First-principles data

crystal, space group, system, functional, calculated minimum direct energy gap [eV], experimental value
CdZnS2(11-20), No. 160, 6.0 Å thick, HSE06@PBE, 2.973, -
In3PAs2(11-20), No. 156, 8.5 Å thick, DFT-HSE06, 1.691, "bulk In3PAs2 (alloy, F-43m): band gap = 0.7 eV (0 K, transmission edge and photoluminescence)"
cubic SrF2(111), -, 13.3 Å thick, DFT-HSE06, 8.314, -
InBi, F-43m, "(110) surface, 4.8 Å film", PW91, 1.165, -
rhombohedral BN, -, "sheet, 2 ML", HSE06@PBE, 5.955, "BN (hexagonal (h-BN), P63/mmc): smallest direct gap = 6.4 eV (film, 300 K, photocurrent spectroscopy)"
Bi2Te3, No. 166, "sheet, layer count 1", HSE06+D3(BJ), 1.803, bulk Bi2Te3 (R-3m): smallest direct gap = 0.18 eV
InGaN2(11-20), No. 156, 5.0 Å thick, DFT (LDA), 0.600, "In0.5Ga0.5N (alloy, wurtzite, P63mc): band gap = 1.75 eV (film, 295 K, optical absorption)"
Cd2SeTe(11-20), No. 156, 6.7 Å thick, DFT-PBEsol, 1.720, -